Calculated properties

formula & symmetry & system & measured & functional & remark & result \\
\hline
WZ GaAs & - & - & GaAs (F-43m): shear modulus 46.6 GPa, Young's modulus 119 GPa (single crystal), Poisson's ratio 0.244 (isotropic average of measured elastic constants), Knoop hardness 7.35 GPa (Knoop microindentation), longitudinal speed of sound 5.24 km/s & GFN1-xTB (tight binding) & - & Voigt–Reuss–Hill shear modulus 30.10 GPa; E$_{VRH}$ 76.55 GPa; energy relative to zinc blende 4.44 meV atom⁻¹; ν$_{VRH}$ 0.271; hardness (Vickers, empirical estimate) 4.546 GPa; aggregate compressional wave velocity V$_P$ 4.385 km/s \\
ordered Ge$_{0.5}$Si$_{0.5}$O$_2$ & P2$_1$, no. 4 & (100)-plane biaxial strain: -3.6% & - & TPSS & - & harmonic mean of the directional hole effective masses 2.774 m0 \\
In3AlBi4 & P3m1 & - & - & RPBE & - & lowest Γ-point phonon frequency excluding acoustic modes (imaginary reported as negative) 19.12 cm-1 \\
K$_2$Si$_3$C & R32, no. 155 & - & - & DFT-PBE & - & cell volume per atom 28.4 Å³/atom \\
K2CaC2O6 & R-3m & -2% biaxial strain in the (10-10) plane & unstrained K2CaC2O6 (R-3m): highest zone-centre phonon 1401 cm⁻¹ (Raman spectroscopy) & DFT-PBEsol & without LO-TO splitting & ω$_{max}$(Γ) 1430 cm-1 \\
4H-SiC & P6$_3$mc, no. 186 & +0.8% strain applied along the [1-100] axis & - & Vashishta (force field) & - & E$_{strained}$ − E$_{unstrained}$ 0.684 meV atom⁻¹; tension-positive uniaxial stress 2.639 GPa \\
NaNbO$_3$ & R3m, no. 160 & uniaxially strained by +1.6% along [0001], zero transverse strain & unstrained NaNbO3 (perovskite, Pbcm): band gap 3.3 eV & PBE+rVV10L & - & theoretical electronic band gap 2.56 eV \\
ordered Sc$_{0.75}$In$_{0.25}$N & Pmmm, no. 47 & - & - & r²SCAN+rVV10 & - & heat of formation -1.68 eV atom⁻¹ \\
TiNbRu2 & P4/mmm & - & - & MACE-MPA-0 (machine-learned potential) & without LO-TO splitting & ω$_{max}$(Γ) 279 cm-1 \\
Cd$_3$PSb & Pmm2, no. 25 & (001) biaxial strain, ε$_∥$ = +1%, ε$_⊥$ = 0 & - & DFT-PBEsol & - & density of states within about 0.2 eV of the Fermi energy 0.190 states/eV per atom; E$_{strained}$ − E$_{unstrained}$ 1.352 meV atom⁻¹; mean in-plane stress (negative in compression) 1.086 GPa \\
LaB6 & Pm-3m & at 10 GPa & - & DFT (LDA) & - & density of states within about 0.2 eV of the Fermi energy 0.121 states/eV per atom \\
HfZr$_4$CN$_4$ & Imm2, no. 44 & - & - & DFT-PBEsol & - & heat of formation -1.79 eV atom⁻¹ \\
BaNi$_2$AsSb & I4mm, no. 107 & +1.5% strain applied along the [001] axis & - & DFT-PBE & - & theoretical electronic band gap 0.00 eV \\
ordered Sr$_{0.5}$Ca$_{0.5}$NbO$_3$ & Fm-3m, no. 225 & - & - & DFT-r2SCAN & - & density of states within about 0.2 eV of the Fermi energy 0.238 states/eV per atom \\
Cu3Au-type Pt$_3$Mn & - & constrained to the Pt$_3$Zn lattice & - & DFT-PBE & - & density of states within about 0.2 eV of the Fermi energy 0.812 states/eV per atom; spin polarisation near the Fermi level 21.46 %; Voigt–Reuss–Hill shear modulus 91.46 GPa; E$_{VRH}$ 240.4 GPa; elastic stiffness coefficient c$_{11}$ 302.8 GPa; elastic stiffness coefficient c$_{12}$ 171.8 GPa \\
A15 Nb$_3$Pt & - & (001)-plane biaxial strain: +2% & - & PET-OMat-S (machine-learned potential) & - & E$_{strained}$ − E$_{unstrained}$ 17.54 meV atom⁻¹; mean in-plane stress (negative in compression) 7.762 GPa \\
ZnTlGaO$_4$ & R3m, no. 160 & -2% strain applied along the [11-20] axis & - & DFT-PBE & - & a 3.433 Å; c-axis lattice parameter 26.45 Å; volumetric mass density 7.555 g/cm3; mean NN distance 2.022 Å; minimum distance from Zn to its nearest neighbors 2.001 Å; maximum distance from Zn to its first-shell neighbors 2.036 Å \\
ordered OsGe$_{0.25}$Si$_{0.75}$ & R3, no. 146 & - & - & optB86b-vdW & doubtful: it includes the strain energy of another functional's geometry & heat of formation -0.18 eV atom⁻¹ \\
HfSnS$_4$ & P-3m1, no. 164 & -0.8% strain applied along the [11-20] axis & - & r²SCAN+D3(BJ) & - & mean ε$_{trans}$ 0.172 % \\
MoAg & Cmmm, no. 65 & +1.2% strain applied along the [100] axis & - & MACE-MPA-0 (machine-learned potential) & - & lowest Γ-point phonon frequency excluding acoustic modes (imaginary reported as negative) 85.26 cm-1 \\
GaAlAsSb & R3m & +1.6% biaxial strain in the (0001) plane & - & DFT-PBEsol & without LO-TO splitting & ω$_{max}$(Γ) 348 cm-1 \\
cubic HfO2 & Fm-3m & - & a = 5.11 Å (cubic) & DFT-PBEsol & doubtful & mean NN distance 2.174 Å; a 5.020 Å; average distance from the Hf site to its 8 nearest neighbors 2.174 Å \\
CuInSn$_2$O$_6$ & Pmm2, no. 25 & uniaxially strained by +2.4% along [001], zero transverse strain & - & MACE-MPA-0 (machine-learned potential) & - & E$_{strained}$ − E$_{unstrained}$ 2.390 meV atom⁻¹; tension-positive uniaxial stress 2.081 GPa \\
InAl2PAs2 & I-4m2 & at 2 GPa & - & DFT-PBE & - & harmonic mean of the directional hole effective masses 0.218 m0 \\